Calculated properties

Within DFT (PBEsol), Ga2Se3TeZn (space group P1, triclinic) is found to have a cell volume per atom of 25 Å3/atom. Within DFT (r2SCAN), tetragonal C2Sr (+1% biaxial strain in the (100) plane) is found to have a cell volume per atom of 19 Å3/atom. As measured, unstrained C2Sr (I4/mmm) has a volume of 19.09 Å³/atom (diffraction). Ge2SSeSn2Te2 (space group Pm, monoclinic) was studied in r2SCAN+rVV10, where its cell volume per atom equals 27 Å3/atom. Within r2SCAN-L, Br3CdCl3RbY (space group P1, triclinic) is found to have a cell volume per atom of 34 Å3/atom. Ag2BeBr4 (space group I-42m, tetragonal) was studied in DFT (PBEsol), where its cell volume per atom equals 28 Å3/atom. Sr2Au2ZnSi5 (space group Amm2) was studied in DFT (PBEsol), where its cell volume per atom equals 19 Å3/atom. Within DFT (r2SCAN), GaP (space group P42/mnm, tetragonal) is found to have a cell volume per atom of 21 Å3/atom. In experiments on GaP (F-43m), the volume is 20.24 Å³/atom (diffraction). Within PET-MAD-S 1.6+D3(BJ) (machine-learned potential), RbKBr2F2 (space group Cmcm) (+1.5% biaxial strain in the (100) plane) is found to have a cell volume per atom of 25 Å3/atom. Co3CuNbTa (space group R3m, rhombohedral) was studied in vdW-DF2, where its cell volume per atom equals 14 Å3/atom. KLuRuH6 (space group F-43m) was studied in DFT (r2SCAN), where its cell volume per atom equals 10 Å3/atom. Ti2VW (space group Fm-3m, cubic) was studied in optPBE-vdW, where its cell volume per atom equals 16 Å3/atom. Within r2SCAN+D3(BJ)-ATM, MgCdZn2Te4 (space group R3m) is found to have a cell volume per atom of 31 Å3/atom. HfIrMgZn (space group F-43m, cubic) was studied in PET-OMAD-S (machine-learned potential), where its cell volume per atom equals 16 Å3/atom. Within DFT (PBEsol), AuPbZr (space group P-6m2, hexagonal) is found to have a cell volume per atom of 21 Å3/atom. Within DFT (PBEsol), HSbSr2 (space group P4/nmm, tetragonal) is found to have a cell volume per atom of 26 Å3/atom. Within hybrid DFT (HSE06), Lu2S3 (space group P21/m) is found to have a cell volume per atom of 25 Å3/atom.